Tl2PbGeS4 (P21/c): theory against experiment

Density. Calculations give 6.44 g/cm³ with r²SCAN+rVV10. Experiment gives 6.38 g/cm³ (monoclinic, calculated from X-ray cell).

Volume. Calculations give 26.33 Å³/atom with r²SCAN+rVV10. Experiment gives 26.58 Å³/atom (diffraction).